First-principles data

When monoclinic cupric oxide is calculated with r2SCAN+U with independent particles and r2SCAN+U's gap, the spread of the absorption onset energy E_onset between polarisations is 0.12 eV, the high-frequency dielectric constant ε∞ in the independent-particle approximation is 6.55, the abs. coeff. (589 nm) is 6.37 per μm and the theoretical maximum solar cell efficiency for a film 30 nm thick is 5.5 %. Measurements on it find an electronic permittivity of 6.45 (polycrystal, ellipsometry).

We ran r2SCAN with independent particles and HSE06's gap on Cu2CdSiTe2Se2 in Fmm2 and found that its spread of the absorption onset energy E_onset between polarisations is 0.12 eV, its high-frequency dielectric constant ε∞ in the independent-particle approximation is 8.74, its theoretical maximum solar cell efficiency for a film 500 nm thick is 29.5 % and its abs. coeff. (589 nm) is 7.37 per μm.